Calculated properties

Ba$_2$FeMoSe$_6$ in I4/m; GGA-PBEsol (remark: doubtful); density 6.133 g/cm³; avg. NN distance r$_{NN}$ 2.605 Å; unit-cell edge length a 6.434 Å; cell length c 11.78 Å; ⟨d⟩ from the Fe site to its 4 NNs 2.349 Å
O$_8$Ta$_3$Ti in P2/m; GGA-PBEsol; enthalpy of formation -2.8 eV atom⁻¹
Zn5S3Se2 in R3m, +4.5% shear strain between [11-20] and [1-100]; GGA-PBEsol; avg. NN distance r$_{NN}$ 2.348 Å; smallest first-neighbour distance of sulfur 2.315 Å; first-shell S bond distance (max.) 2.362 Å
sodium metatantalate (NaTaO$_3$) in P4/mbm, at 8 GPa; GGA-PBE; calculated minimum direct band gap 3.037 eV; vs experiment: NaTaO3 (perovskite, Pnma) at ambient pressure: band gap = 4.0 eV (approximate)
silicon(IV) oxide (SiO$_2$) in P6$_2$22, -0.75% strain applied along the [1$\bar{1}$00] axis; r²SCAN; atomic volume 14 A^3/atom; vs experiment: unstrained SiO2 (P6222): volume = 13.23 Å³/atom (diffraction)
CuZnAsCl in Cm; PBE+D3(BJ); atomic volume 20 A^3/atom
β-tin elemental silicon in I4$_1$/amd; GGA-PBEsol (remark: without LO-TO splitting); maximum zone-center phonon frequency (no LO-TO splitting) 336 cm⁻¹; vs experiment: Si (Fd-3m): highest zone-centre phonon = 523 cm⁻¹ (298 K, Raman scattering)
ordered Zn$_{0.25}$Cd$_{0.75}$O in P$\bar{4}$3m; DFT-LDA; calculated band-gap energy 0.0 eV; vs experiment: Zn0.25Cd0.75O (alloy, Fm-3m): optical gap = 2.8 eV
LiC in Immm; WC; calculated band-gap energy 3.2 eV
rock-salt BaO in Fm-3m; PBE+D3; stiffness matrix element C44 34.93 GPa; vs experiment: C44 = 34 GPa (single crystal, single-crystal ultrasonics)
PdTiGe2 in Pmm2; MACE-MPA-0 (machine-learned potential) (remark: doubtful: it relaxed to a cell whose proportions differ from the given one's by over 8%); atomic volume 16 A^3/atom
NbSSe in P$\bar{6}$m2, under biaxial strain of -1.5% in the (0001) plane; GFN1-xTB (tight binding); atomic volume 16 A^3/atom
C5Si in P3m1; GGA-PBEsol; unit-cell edge length a 2.715 Å; cell length c 6.754 Å; density 3.395 g/cm³; avg. NN distance r$_{NN}$ 1.585 Å; smallest first-neighbour distance of carbon 1.525 Å; first-shell C bond distance (max.) 1.649 Å
Ba$_2$O$_9$SrTi$_3$ in P$\bar{3}$m1; MACE-MPA-0 (machine-learned potential); atomic volume 13 A^3/atom
HfO$_8$SiSn$_2$ in Pmmm, under biaxial strain of +2% in the (001) plane, other dimensions fixed; rSCAN; m$_h$* (harmonic average over directions) 2.064 m_e
ordered Zr$_{0.25}$Ti$_{0.75}$O$_2$ in P2/m; r²SCAN; m$_h$* (harmonic average over directions) 2.103 m_e